When barium fluoride (BaF₂) in P4/nmm (uniaxially strained by -1.5% along [110], zero transverse strain) is calculated with DD-r²SCANH+SOC, the calculated smallest direct gap is 11.22 eV. As measured, unstrained BaF2 (fluorite, Fm-3m) has a smallest direct gap of 11.0 eV (single crystal, Γ15-Γ1 interband transition, above exciton peak, reflection spectra). When yttrium(III) selenide (Y₂Se₃) in P3̄m1 (+1.5% [11̄00]/[0001] shear strain) is calculated with HSE06, the calculated smallest direct gap is 2.295 eV, the hole effective mass (harmonic mean over directions) is 0.289 mₑ and the median photon energy of the optical transitions is 5.226 eV. We ran evGW0@r²SCAN on HfSiO4 in F-43m (-1.2% uniaxial strain along [110]) and found that its calculated smallest direct gap is 7.414 eV. When Ti₂Pt₂InSb in I4̄2d (under biaxial strain of +2.4% in the (001) plane, other dimensions fixed) is calculated with HSE06, the calculated smallest direct gap is 1.184 eV, the elastic strain energy is 21.58 meV/atom and the average in-plane stress (tensile positive) is 7.245 GPa. When Sr4MgZnSb4 in Cm (+0.75% biaxial strain in the (001) plane) is calculated with HSE06, the calculated smallest direct gap is 1.283 eV. When CsRbK2Sr4Bi4 in I4mm (-0.8% biaxial strain in the (001) plane) is calculated with HSE06, the calculated smallest direct gap is 1.239 eV, the hole effective mass (harmonic mean over directions) is 0.849 mₑ and the median photon energy of the optical transitions is 3.442 eV. We ran CAM-B3LYP on Cs2CaMn2Te4 in C2/m (+2.4% biaxial strain in the (010) plane) and found that its calculated smallest direct gap is 5.546 eV and its largest local spin magnetic moment μ_spin is 4.431 Bohr magnetons. When calcium-ferrite-type CaGa₂O₄ is calculated with GW (G₀W₀@PBE), the calculated smallest direct gap is 5.103 eV. We ran PBEsol on Se₂S in C2 and found that its calculated smallest direct gap is 1.392 eV. When ordered CdS₀.₂₅Se₀.₇₅ in P3m1 is calculated with HSE03, the calculated smallest direct gap is 1.481 eV. We ran M11 on magnesium boron nitride (Mg₃BN₃) in P4/mmm and found that its calculated smallest direct gap is 6.478 eV. When monoclinic Cu₂SiS₃ in Cc (under biaxial strain of +1.5% in the (001) plane) is calculated with HSE06, the calculated smallest direct gap is 2.498 eV, the hole effective mass (harmonic mean over directions) is 0.853 mₑ, the elastic strain energy is 3.821 meV/atom and the average in-plane stress (tensile positive) is 2.244 GPa. In the lab, unstrained Cu2SiS3 (Cc) shows a band gap of 2.56 eV (powder). When ZrTiSe₂H₂Br₂ in R3m (under biaxial strain of -1.5% in the (0001) plane) is calculated with GW (G₀W₀@r²SCAN), the calculated smallest direct gap is 2.614 eV. We ran ωB97X on krypton (Kr) in P6₃/mmc (uniaxially strained by +2% along [11̄00], zero transverse strain) and found that its calculated smallest direct gap is 12.91 eV. As measured, unstrained Kr (solid, Fm-3m) has a band gap of 11.6 eV (single crystal). We ran mBEEF on Sn₆H₁₈F₂N₂Pd in C2/m and found that its calculated smallest direct gap is 2.643 eV. When Cd₅ZnS₂Te₄ in P3m1 is calculated with WC, the calculated smallest direct gap is 0.148 eV. We ran r²SCAN on tetragonal WO3 in P4/ncc (+3.6% uniaxial strain along [100], other dimensions held) and found that its calculated smallest direct gap is 0.838 eV. Measurements on unstrained WO3 (P21/c) find a smallest direct gap of 3.5 eV (direct optical gap, photoelectrochemical). When ZrS₂I₂ in P1̄ (under biaxial strain of +0.5% in the (001) plane) is calculated with ωB97X, the calculated smallest direct gap is 6.837 eV. We ran evGW0@r²SCAN on Na₂MgCdF₆ in R3 and found that its calculated smallest direct gap is 9.059 eV. When Sn₃PtS₇Te in R3m (ε_[0001] = +3%, uniaxial) is calculated with HLE17, the calculated smallest direct gap is 0.934 eV. We ran HSE06+D3 on ZrSn₂S₄Se₂ in C2/m (under biaxial strain of +1.5% in the (001) plane) and found that its calculated smallest direct gap is 1.320 eV, its elastic strain energy is 4.638 meV/atom and its average in-plane stress (tensile positive) is 2.026 GPa. We ran PBEsol on BaSr₂Ti₃O₉ in P4/mmm (under biaxial strain of +2% in the (100) plane) and found that its calculated smallest direct gap is 1.975 eV. When MgB₂GeO₆ in R3̄ (under 2 GPa) is calculated with HSE06, the calculated smallest direct gap is 6.950 eV and the median photon energy of the optical transitions is 14.56 eV. When C₄F₆ in R3̄m is calculated with HISS, the calculated smallest direct gap is 8.513 eV. When Sr2CuO2I in R-3m (-1.6% biaxial strain in the (0001) plane) is calculated with sX-LDA, the calculated smallest direct gap is 3.574 eV. We ran DD-PBE0 on LuSbO₄ in I4₁/amd and found that its calculated smallest direct gap is 4.804 eV. We ran r²SCAN on BaMg2Si2O7 in C2/c and found that its calculated smallest direct gap is 5.527 eV. When magnesium tetraboride (MgB₄) in Pnma (under biaxial strain of +3.6% in the (001) plane) is calculated with r²SCANh, the calculated smallest direct gap is 0.889 eV. When carbon tetraiodide (CI₄) in I4̄2m (ε_[110] = +0.8%, uniaxial) is calculated with B3LYP, the calculated smallest direct gap is 2.370 eV. We ran vdW-DF-cx on Mo₃S₃Se₂Te in Cm and found that its calculated smallest direct gap is 1.240 eV. When LaFBr₂ in P6₃/mmc (in the LaFI₂ lattice) is calculated with r²SCAN+D3(BJ), the calculated smallest direct gap is 4.349 eV. When C2Cl3N in Cmc21 (at 3 GPa) is calculated with N12-SX, the calculated smallest direct gap is 6.032 eV.